Computed values

When BN (P63/mmc) is calculated with r2SCAN+D3(BJ), the volume per atom is 5.3 Å3/atom. Experimentally, BN (F-43m) has a volume of 5.91 Å³/atom (diffraction).
When AlB$_3$N$_4$ (Cm) is calculated with GGA-PBEsol, the bulk modulus is 308 GPa.
When rutile magnesium difluoride (at 2 GPa) is calculated with GLLB-SC, the average electron effective mass is 0.60 m0.
When half-Heusler TiNiSi (+1.2% uniaxial strain along [001]) is calculated with DFT-LDA, the hole conductivity effective mass (directional harmonic mean) is 1.137 m0 and the total energy per atom referenced to zero strain is 1.365 meV per atom.
When gallium(III) arsenide (at 2 GPa) is calculated with GFN1-xTB (tight binding), the volume per atom is 23.3 Å3/atom. Experimentally, GaAs (F-43m) at ambient pressure has a volume of 22.59 Å³/atom (diffraction).
When platinum is calculated with r2SCAN meta-GGA, the volume per atom is 15.3 Å3/atom. Experimentally, it has a volume of 15.09 Å³/atom (diffraction).
We ran GGA-PBEsol on rhombohedral perovskite lanthanum aluminum oxide (at 1.5 GPa) (remark: without LO-TO splitting) and found that its highest optical phonon frequency at Γ is 764 cm⁻¹.
We ran GFN1-xTB (tight binding) on cubic diamond (carbon) (-1% biaxial strain in the (001) plane) and found that its total energy per atom referenced to zero strain is 4.262 meV per atom and its average of the two in-plane principal stresses (tension taken as positive) is -12.44 GPa.